Calculated properties

1. orthorhombic ordered In0.4Al0.6P in Imm2, #44, (100) plane strained biaxially by +2%, remaining dimensions unchanged: DFT-PBEsol (remark: doubtful) total (electronic + ionic) dielectric constant 12.2
2. CdAuP3 in C2/m, -1% biaxial strain in the (010) plane: WC volume per atom 19.6 Å³ per atom
3. B1 KI: PBE+D3(BJ) CBM effective mass 0.33 m₀; vs expt.: electron mass = 0.536 m_e (polaron mass, cyclotron resonance)
4. cubic ordered EuHg0.5Cd0.5 in Fm-3m, #225, lattice fixed to that of Eu2HgIn: DFT-PBEsol magnetic moment 3.53 μB/atom
5. monoclinic ordered Hf0.25Ti0.75Si in P2_1/m, #11, P21/m ordering, 40% unlike pairs: RPBE (remark: doubtful: it includes the strain energy of another functional's geometry) formation energy per atom -0.73 eV per atom
6. orthorhombic SnGe5 in Imm2, #44, biaxial ε∥ = +0.8%, (100) plane: GFN1-xTB (tight binding) volume per atom 25.6 Å³ per atom
7. monoclinic CrW2Ta2Ti in C2/m, #12: DFT-PBEsol volume per atom 15.9 Å³ per atom
8. AlSbP2Cl2 in P2/m: PET-MAD-S 1.6 (machine-learned potential) volume per atom 22.4 Å³ per atom
9. InGa in I-4m2: RPBE (remark: doubtful: it includes the strain energy of another functional's geometry) formation energy per atom 0.10 eV per atom
10. CaF2-type NiSi2, biaxial ε∥ = +3%, (110) plane: RPBE theoretical band gap 0.00 eV
11. hexagonal Ga2SbCl in P-6m2, #187: rev-vdW-DF2 volume per atom 28.6 Å³ per atom
12. orthorhombic CrMoO4 in Cmm2, #35, -1% uniaxial strain parallel to [100]: MACE-MPA-0 (machine-learned potential) (remark: doubtful: it relaxed to a cell whose proportions differ from the given one's by over 8%) volume per atom 11.1 Å³ per atom
13. rhombohedral AlCuNBr in R3m, #160: PET-OMat-S (machine-learned potential) softest optical mode frequency at q = 0 (negative if unstable) 64.52 1/cm
14. Y2AgO4 in I4/mmm: DFT (LDA) (remark: doubtful: it includes the strain energy of another functional's geometry) formation energy per atom -2.97 eV per atom
15. K4CdP2 in R-3m: MS2 reciprocal of the direction-averaged inverse hole effective mass 2.425 m₀
16. monoclinic VTaO5 in P2_1/m, #11: PET-MAD-S 1.6 (machine-learned potential) volume per atom 12.9 Å³ per atom; vs expt.: VTaO5 (Pnma): volume = 16.19 Å³/atom (diffraction)